Compound & Space group & lab value & Theory & Remark & Result \\
\hline
NaSi6 & Cmcm & - & MACE-MPA-0 (machine-learned potential) & doubtful: it relaxed to a cell whose proportions differ from the given one's by over 8% & shear modulus (Hill average) 34.30 GPa; Young's modulus (Hill average) 87.42 GPa; Poisson's ratio (Hill average) 0.274; longitudinal speed of sound in a polycrystal 6.861 km/s; transverse speed of sound in a polycrystal 3.826 km/s; elastic Debye temperature 472.1 K \\
Ca$_{12}$Sn$_2$SiGeO$_4$ & Pmm2, No. 25 & - & SevenNet-l3i5+D3(BJ) (machine-learned potential) & - & shear modulus (Hill average) 39.07 GPa; Young's modulus (Hill average) 99.20 GPa; highest zone-centre vibration of the computed cell 354.1 cm⁻¹; energy of mixing from Ca6SnGeO2 and Ca6SnSiO2 in the Pmma structure 0.635 meV/atom; Poisson's ratio (Hill average) 0.270; longitudinal speed of sound in a polycrystal 5.983 km/s \\
Mo$_3$S$_2$Se$_4$ & Cm, No. 8 & - & MACE-MPA-0+D3(BJ) (machine-learned potential) & - & shear modulus (Hill average) 41.53 GPa; Young's modulus (Hill average) 104.9 GPa; Poisson's ratio (Hill average) 0.263 \\
RuIr$_2$Co$_2$ & P$\bar{3}$m1, No. 164 & - & SevenNet-l3i5 (machine-learned potential) & - & shear modulus (Hill average) 100.0 GPa; Young's modulus (Hill average) 266.5 GPa; elastic constant C11 493.4 GPa; elastic constant C12 278.8 GPa; elastic constant C13 131.6 GPa; elastic constant C33 375.6 GPa \\
PdAuCu$_2$In$_4$Sn$_8$ & C2/m, No. 12 & - & PET-OMat-S (machine-learned potential) & - & shear modulus (Hill average) 8.65 GPa; Young's modulus (Hill average) 24.48 GPa; highest zone-centre vibration of the computed cell 181.6 cm⁻¹; energy of mixing from AuCuIn2Sn4 and PdCuIn2Sn4 in the P2/m structure -1.282 meV/atom; Poisson's ratio (Hill average) 0.414; longitudinal speed of sound in a polycrystal 2.806 km/s \\
rhombohedral bismuth triiodide & - & - & r2SCAN+D3(BJ) & - & shear modulus (Hill average) 6.36 GPa; Young's modulus (Hill average) 15.94 GPa; elastic constant C11 23.51 GPa; elastic constant C12 7.39 GPa; elastic constant C13 4.92 GPa; elastic constant C33 17.08 GPa \\
Ag$_2$HgGeSSe$_3$ & Cm, No. 8 & - & GGA-PBEsol & - & shear modulus (Hill average) 14.89 GPa; Young's modulus (Hill average) 40.79 GPa; Poisson's ratio (Hill average) 0.370; longitudinal speed of sound in a polycrystal 3.376 km/s; transverse speed of sound in a polycrystal 1.534 km/s; elastic Debye temperature 176.4 K \\
Ge3AsP2 & C2/m & - & MACE-MPA-0+D3(BJ) (machine-learned potential) & - & shear modulus (Hill average) 28.34 GPa; Young's modulus (Hill average) 70.84 GPa; Poisson's ratio (Hill average) 0.250 \\
Y4Hf3O12 & P-1 & - & SevenNet-l3i5+D3(BJ) (machine-learned potential) & - & shear modulus (Hill average) 78.48 GPa; Young's modulus (Hill average) 203.5 GPa; highest zone-centre vibration of the computed cell 720.4 cm⁻¹; Poisson's ratio (Hill average) 0.297; longitudinal speed of sound in a polycrystal 6.151 km/s; transverse speed of sound in a polycrystal 3.307 km/s \\
TaW$_3$GeSi$_7$ & P4mm, No. 99 & - & SevenNet-l3i5 (machine-learned potential) & - & shear modulus (Hill average) 93.17 GPa; Young's modulus (Hill average) 244.1 GPa; elastic constant C11 358.5 GPa; elastic constant C12 142.9 GPa; elastic constant C13 119.7 GPa; elastic constant C33 448.1 GPa \\
YZn$_2$Sn$_2$ & Cmcm, No. 63 & - & PET-OMat-S (machine-learned potential) & - & shear modulus (Hill average) 30.13 GPa; Young's modulus (Hill average) 78.06 GPa; Poisson's ratio (Hill average) 0.295; longitudinal speed of sound in a polycrystal 3.853 km/s; transverse speed of sound in a polycrystal 2.077 km/s; elastic Debye temperature 247.3 K \\
Co5PdNi6 & Cmmm & - & PET-OMat-S (machine-learned potential) & - & shear modulus (Hill average) 89.41 GPa; Young's modulus (Hill average) 231.5 GPa; Poisson's ratio (Hill average) 0.295; longitudinal speed of sound in a polycrystal 5.755 km/s; transverse speed of sound in a polycrystal 3.105 km/s; elastic Debye temperature 460.6 K \\
Ag2Al2TeSe3 & C2 & - & PET-MAD-S 1.6+D3(BJ) (machine-learned potential) & - & shear modulus (Hill average) 16.44 GPa; Young's modulus (Hill average) 44.77 GPa; highest zone-centre vibration of the computed cell 353.3 cm⁻¹; energy of mixing from AgAlTe2 and AgAlSe2 in the I-42d structure 9.071 meV/atom; Poisson's ratio (Hill average) 0.362; longitudinal speed of sound in a polycrystal 3.838 km/s \\
HfSnZnN & Cmcm, No. 63 & - & PET-OMAD-S (machine-learned potential) & - & shear modulus (Hill average) 26.09 GPa; Young's modulus (Hill average) 69.36 GPa; highest zone-centre vibration of the computed cell 560.0 cm⁻¹; Poisson's ratio (Hill average) 0.330; longitudinal speed of sound in a polycrystal 3.416 km/s; transverse speed of sound in a polycrystal 1.723 km/s \\
Mg$_4$HfZr$_3$Rh$_4$Ga$_4$ & P$\bar{4}$3m, No. 215 & - & PET-OMat-S (machine-learned potential) & - & shear modulus (Hill average) 42.16 GPa; Young's modulus (Hill average) 112.6 GPa; highest zone-centre vibration of the computed cell 278.0 cm⁻¹; energy of mixing from MgHfRhGa and MgZrRhGa in the F-43m structure -0.902 meV/atom; Poisson's ratio (Hill average) 0.336; longitudinal speed of sound in a polycrystal 4.779 km/s \\
YInGa$_4$N$_6$ & Cm, No. 8 & - & PET-OMat-S (machine-learned potential) & - & shear modulus (Hill average) 72.23 GPa; Young's modulus (Hill average) 185.9 GPa; Poisson's ratio (Hill average) 0.287 \\
quartz (silica) & P3$_2$21, No. 154 & shear modulus 44.3 GPa (295 K, Voigt-Reuss-Hill average of measured elastic constants), Young's modulus 76 GPa (quartz, single crystal, whisker, along whisker axis), C11 86.6 GPa (quartz, single crystal), C12 7 GPa (α quartz, single crystal), C13 11.91 GPa (quartz, single crystal, constant electric field), C33 107.1 GPa (α-quartz, single crystal, 298 K, constant electric field) & r²SCAN & - & shear modulus (Hill average) 44.36 GPa; Young's modulus (Hill average) 96.00 GPa; elastic constant C11 86.16 GPa; elastic constant C12 7.88 GPa; elastic constant C13 12.95 GPa; elastic constant C33 107.4 GPa \\
MgCd$_2$ZnS$_3$Te & Pm, No. 6 & - & r²SCAN & - & shear modulus (Hill average) 19.29 GPa; Young's modulus (Hill average) 52.01 GPa; highest zone-centre vibration of the computed cell 329.7 cm⁻¹; Poisson's ratio (Hill average) 0.348; longitudinal speed of sound in a polycrystal 4.333 km/s; transverse speed of sound in a polycrystal 2.093 km/s \\
Sc$_2$MnNi$_3$ & P6$_3$/mmc, No. 194 & - & MACE-MPA-0 (machine-learned potential) & - & shear modulus (Hill average) 55.04 GPa; Young's modulus (Hill average) 143.5 GPa; elastic constant C11 207.6 GPa; elastic constant C12 71.30 GPa; elastic constant C13 82.84 GPa; elastic constant C33 204.4 GPa \\
CaLaO$_4$ & Cm, No. 8 & - & MACE-MPA-0 (machine-learned potential) & - & shear modulus (Hill average) 24.48 GPa; Young's modulus (Hill average) 66.08 GPa; Poisson's ratio (Hill average) 0.349; longitudinal speed of sound in a polycrystal 4.962 km/s; transverse speed of sound in a polycrystal 2.387 km/s; elastic Debye temperature 319.4 K \\
BaMg$_6$AgAu$_3$ & Amm2, No. 38 & - & PET-OMAD-S (machine-learned potential) & - & shear modulus (Hill average) 22.41 GPa; Young's modulus (Hill average) 59.25 GPa; highest zone-centre vibration of the computed cell 263.0 cm⁻¹; energy of mixing from BaMg6Ag4 and BaMg6Au4 in the P-6m2 structure -6.286 meV/atom; Poisson's ratio (Hill average) 0.322; longitudinal speed of sound in a polycrystal 3.518 km/s \\
HgZn4Te5 & R3m & - & PET-OMAD-S (machine-learned potential) & - & shear modulus (Hill average) 19.24 GPa; Young's modulus (Hill average) 50.71 GPa; elastic constant C11 75.55 GPa; elastic constant C12 32.65 GPa; elastic constant C13 28.90 GPa; elastic constant C33 85.29 GPa \\
V2Au & Fmmm & - & PET-OMat-S (machine-learned potential) & - & shear modulus (Hill average) 43.11 GPa; Young's modulus (Hill average) 119.1 GPa; Poisson's ratio (Hill average) 0.382; longitudinal speed of sound in a polycrystal 4.503 km/s; transverse speed of sound in a polycrystal 1.971 km/s; elastic Debye temperature 269.2 K \\
Sc$_6$AlN$_7$ & Immm, No. 71 & - & PET-OMat-S+D3(BJ) (machine-learned potential) & - & shear modulus (Hill average) 159.2 GPa; Young's modulus (Hill average) 381.4 GPa; Poisson's ratio (Hill average) 0.198 \\
Co$_5$Ga$_6$ & Immm, No. 71 & - & MACE-MPA-0 (machine-learned potential) & - & shear modulus (Hill average) 73.45 GPa; Young's modulus (Hill average) 189.8 GPa; Poisson's ratio (Hill average) 0.292; longitudinal speed of sound in a polycrystal 5.439 km/s; transverse speed of sound in a polycrystal 2.948 km/s; elastic Debye temperature 419.4 K \\
KNa$_2$VO$_4$ & I$\bar{4}$2m, No. 121 & - & GGA-PBEsol & - & shear modulus (Hill average) 18.20 GPa; Young's modulus (Hill average) 47.81 GPa; elastic constant C11 101.5 GPa; elastic constant C12 21.64 GPa; elastic constant C13 33.99 GPa \\
chalcopyrite silver aluminum selenide & I$\bar{4}$2d, No. 122 & - & PET-OMat-S (machine-learned potential) & - & shear modulus (Hill average) 16.20 GPa; Young's modulus (Hill average) 44.05 GPa; elastic constant C11 68.96 GPa; elastic constant C12 44.92 GPa; elastic constant C13 46.06 GPa; elastic constant C33 60.65 GPa \\
RhPCl$_2$ & P3m1, No. 156 & - & vdW-DF2 & - & shear modulus (Hill average) 16.49 GPa; Young's modulus (Hill average) 42.91 GPa; elastic constant C11 95.26 GPa; elastic constant C12 29.32 GPa; elastic constant C13 13.59 GPa \\
Ru3Pt5 & P4/mmm & - & PET-OMat-S (machine-learned potential) & - & shear modulus (Hill average) 112.0 GPa; Young's modulus (Hill average) 292.7 GPa; elastic constant C11 413.0 GPa; elastic constant C12 159.6 GPa; elastic constant C13 192.6 GPa; elastic constant C33 359.9 GPa \\
orthorhombic indium monosulfide & Pnnm, No. 58 & - & r²SCAN & - & shear modulus (Hill average) 19.99 GPa; Young's modulus (Hill average) 48.73 GPa; Poisson's ratio (Hill average) 0.219; longitudinal speed of sound in a polycrystal 3.364 km/s; transverse speed of sound in a polycrystal 2.018 km/s; elastic Debye temperature 227.8 K \\
Fe3PtNi2 & Cmmm & - & MACE-MPA-0 (machine-learned potential) & - & shear modulus (Hill average) 75.21 GPa; Young's modulus (Hill average) 198.0 GPa; Poisson's ratio (Hill average) 0.316; longitudinal speed of sound in a polycrystal 5.100 km/s; transverse speed of sound in a polycrystal 2.643 km/s; elastic Debye temperature 381.2 K \\
Al$_5$P$_3$Sb$_2$ & Imm2, No. 44 & - & PET-OMAD-S (machine-learned potential) & - & shear modulus (Hill average) 35.81 GPa; Young's modulus (Hill average) 91.30 GPa; Poisson's ratio (Hill average) 0.275; Vickers hardness (empirical estimate) 5.407 GPa; longitudinal speed of sound in a polycrystal 5.882 km/s; transverse speed of sound in a polycrystal 3.278 km/s \\